MACE-MPA-0 (machine-learned potential) run on Sn2Pb3Ge5 (tin lead germanide) [I-4m2, no. 119] finished: volume per atom = 30.7 Å3/atom
MACE-MPA-0 (machine-learned potential) run on Li-Rh-Al compound Li2RhAl [F-43m, no. 216], +3.6% strain applied along the [110] axis finished: volume per atom = 13.8 Å3/atom [experiment: unstrained Li2RhAl (F-43m): volume 13.57 Å³/atom (diffraction)]
PBEsol run on ordered Ge0.25Si0.75 [P2/m, no. 10] finished: volume per atom = 20.6 Å3/atom
PBEsol run on Cs2TiF6 (cesium titanium fluoride) [P-3m1, no. 164], +0.75% (0001) biaxial strain finished: volume per atom = 18.3 Å3/atom [experiment: unstrained Cs2TiF6 (P-3m1): volume 18.59 Å³/atom (295 K, diffraction)]
PBEsol run on LiAgO (lithium silver oxide) [C2/c, no. 15], 2.5 GPa finished: volume per atom = 12.4 Å3/atom
r2SCAN+rVV10 run on AlCdInO4 (aluminum cadmium indium oxide) [R3m, no. 160], 7.5 GPa finished: volume per atom = 11.6 Å3/atom
rev-vdW-DF2 run on ordered HfSnS2.5Se1.5 [Pm, no. 6] finished: volume per atom = 24.0 Å3/atom
SCAN run on CaCl2 (calcium chloride) [Fm-3m, no. 225] finished: volume per atom = 24.8 Å3/atom [experiment: CaCl2 (Pnnm): volume 28.09 Å³/atom (diffraction)]
LAK run on La2PtO4 (lanthanum platinum oxide) [I4/mmm, no. 139], 2 GPa finished: volume per atom = 15.3 Å3/atom
MACE-MPA-0 (machine-learned potential) run on Sr2TiNbO6 (strontium titanium niobium oxide) [P4/mmm, no. 123], -2% (001) biaxial strain finished: volume per atom = 12.6 Å3/atom
GFN1-xTB (tight binding) run on 3R-MoSe2 [R3m, no. 160] (remark: doubtful: it relaxed to a cell whose proportions differ from the given one's by over 8%) finished: volume per atom = 20.2 Å3/atom
PBEsol run on Zr2NbN3 [P-3m1], +2% biaxial strain in the (0001) plane finished: volume per atom = 11.6 Å3/atom